Crystal & Symmetry & System & Theory & Result & experimental value \\
\hline
defect chalcopyrite Ga$_{2}$CdSe$_{4}$ & I$\bar{4}$ & -3% biaxial strain parallel to (001) & GGA-PBEsol & volume 24.6 Å³/atom & unstrained Ga2CdSe4 (I-4): volume = 25.28 Å³/atom (diffraction) \\
Al$_{2}$NCl & - & two-dimensional (2D) nanosheet, +1.5% in-plane biaxial strain & GGA-PBE & ionization energy 5.37 eV & - \\